DFT results

Calculations on Si₃GeSn₂ (space group P3m1, No. 156) (-0.75% equibiaxial strain in (0001)) with HSE06 yield a V/N of 24.8 Å³ per atom. Calculations on In4As2PSb (space group I-4) with PBEsol+D3 yield a V/N of 28.2 Å³ per atom. Calculations on LaSc₂N (space group R3̄m, No. 166) with GGA-PBEsol yield a V/N of 19.9 Å³ per atom. Calculations on ordered Cs₀.₅Rb₀.₅AuH₃ (space group I4̄m2, No. 119) with BLYP yield a V/N of 20.7 Å³ per atom. With GGA-PBEsol, we obtain for HfRuCoP₂ (space group I4̄m2, No. 119) a V/N of 13.3 Å³ per atom. Calculations on BaFCl (space group P4/nmm, No. 129) with r²SCAN yield a V/N of 23.4 Å³ per atom. Experimentally, it has a volume of 23.56 Å³/atom (diffraction). Calculations on NaLaLiInCl₆ (space group R3, No. 146) with HSE06 yield a V/N of 29.0 Å³ per atom. Calculations on AgAu₅Ga₂ (space group I4/mmm, No. 139) with HSE06 (remark: doubtful: it relaxed to a cell whose proportions differ from the given one's by over 8%) yield a V/N of 17.2 Å³ per atom. Calculations on RbCaAs (space group P4/nmm, No. 129) with HSE06 yield a V/N of 35.3 Å³ per atom. Calculations on In₂Ga₃P₃Te₂Se (space group Pmm2, No. 25) with r²SCAN yield a V/N of 25.9 Å³ per atom. With revTPSS, we obtain for CsRb2Na3P2 (space group R-3m) a V/N of 36.8 Å³ per atom. With rVV10, we obtain for TiSe₂ (space group P6₃mc, No. 186) (-0.8% equibiaxial strain in (0001)) a V/N of 22.6 Å³ per atom. Experiment gives unstrained TiSe2 (P-3m1) a volume of 21.60 Å³/atom (diffraction). Calculations on NbIrCo2 (space group P4/mmm) with PET-OMat-S (machine-learned potential) yield a V/N of 13.2 Å³ per atom. Calculations on Hf2TiPt9 (space group P-3m1) (-2.25% biaxial strain in the (0001) plane) with r2SCAN+rVV10 yield a V/N of 15.1 Å³ per atom. With GGA-PBEsol, we obtain for InGa₃As₃N (space group Pm, No. 6) (uniaxially strained by +3.6% along [001]) a V/N of 20.9 Å³ per atom. With PET-OMat-S (machine-learned potential), we obtain for LaPdZnGa₂ (space group I4̄m2, No. 119) a V/N of 20.1 Å³ per atom. With r²SCAN, we obtain for Ti₂V₂CN₃ (space group Imm2, No. 44) a V/N of 9.2 Å³ per atom. Calculations on InAl₂As₃ (space group P3m1, No. 156) with LDA yield a V/N of 23.9 Å³ per atom. With PET-OMat-S (machine-learned potential), we obtain for RbNaMg2As2 (space group P4mm) a V/N of 27.7 Å³ per atom. With r²SCAN, we obtain for BeCdZn₂S₄ (space group R3m, No. 160) (+1.5% equibiaxial strain in (0001)) a V/N of 20.0 Å³ per atom. With vdW-DF3-opt2, we obtain for BaSr₂ZnSi₂O₈ (space group P3̄m1, No. 164) a V/N of 13.2 Å³ per atom. With PET-OMat-S (machine-learned potential), we obtain for SrCu2O2 (space group I41/amd) (+1% uniaxial strain along [001]) a V/N of 15.0 Å³ per atom. With SCAN+rVV10, we obtain for In₃GaAl₂N₆ (space group P3m1, No. 156) a V/N of 13.0 Å³ per atom. With TM, we obtain for KCu2BiCl6 (space group R-3) a V/N of 27.7 Å³ per atom. Calculations on Y4Se3S (space group Pm-3m) with LDA yield a V/N of 21.7 Å³ per atom. Calculations on MgTe (space group F4̄3m, No. 216) with HSE06 yield a V/N of 33.8 Å³ per atom. Experimentally, MgTe (P63mc) has a volume of 32.42 Å³/atom (diffraction). Calculations on AlB2-type YSi₂ with r²SCAN yield a V/N of 19.1 Å³ per atom. Measurements on it find a volume of 17.53 Å³/atom (diffraction). With GGA-PBEsol, we obtain for TiTaMoRh (space group F4̄3m, No. 216) a V/N of 15.3 Å³ per atom. Calculations on YAl₃Hf₂N₄ (space group Cm, No. 8) with BEEF-vdW yield a V/N of 13.1 Å³ per atom. With GGA-PBEsol, we obtain for Ge₅C (space group P2₁, No. 4) a V/N of 17.0 Å³ per atom. Calculations on Sc₂IrNi₃ (space group R3̄m, No. 166) with LDA yield a V/N of 13.6 Å³ per atom. With r²SCAN, we obtain for K6Au2IBr3 (space group C2) a V/N of 37.9 Å³ per atom.